First-principles data

ScHf2N (P6_3/mmc, No. 194), -2.4% uniaxial strain along [11-20] by DFT (PBEsol) (remark: without LO-TO splitting) => ω_max(Γ) 523 cm^-1
hexagonal WSi2 by HSE06 hybrid DFT (remark: without LO-TO splitting) => ω_max(Γ) 432 cm^-1 [expt.: WSi2 (I4/mmm): highest zone-centre phonon = 450 cm⁻¹ (film, Raman scattering)]
Zn2RhTa (P4mm, No. 99) by PET-OMat-S (machine-learned potential) (remark: without LO-TO splitting) => ω_max(Γ) 189 cm^-1
WGe2 (I4/mmm) by HISS+SOC (remark: without LO-TO splitting) => ω_max(Γ) 290 cm^-1
argutite (GeO2), -1.5% biaxial strain in the (110) plane by OFR2 => energy relative to the unstrained structure 9.293 meV atom⁻¹, half-trace of the in-plane stress tensor (compression negative) -10.46 GPa
Zn3Si (Pmm2, No. 25) by HISS => theoretical VBM–CBM gap 0.00 eV
GdSH (P6_3/mmc, No. 194) by PET-OMat-S (machine-learned potential) => C44 55.56 GPa, Poisson's ratio (Hill) 0.230, isotropic aggregate V_P 5.096 km/s, polycrystalline transverse sound velocity 3.018 km/s, Debye temperature from elastic constants 397.6 K
MgCuPtAl (F-43m) by rVV10 => ΔE_f -0.59 eV per atom
ordered MgScMo0.5W0.5O4 (C2/m, No. 12) by HISS (remark: not the ground state) => electron effective mass m* 0.63 mₑ
GaZn2LiS4 (I-42m, No. 121), at 15 GPa by DFT (PBEsol) => minimum optical phonon frequency ω_min at the Γ point (imaginary modes negative) 64.52 cm^-1, relative permittivity ε_r (electronic contribution, averaged over directions) 5.799, direction-averaged n(0) 2.408, optical anisotropy Δn (n_e − n_o) 0.015
Al4CuAg (P4/mmm, No. 123), on the lattice of AgCuGa4 by DFT (PBEsol) => theoretical VBM–CBM gap 0.00 eV
Na2GaF5 (P4/mmm) by HSE06 hybrid DFT => minimum optical phonon frequency ω_min at the Γ point (imaginary modes negative) -118.4 cm^-1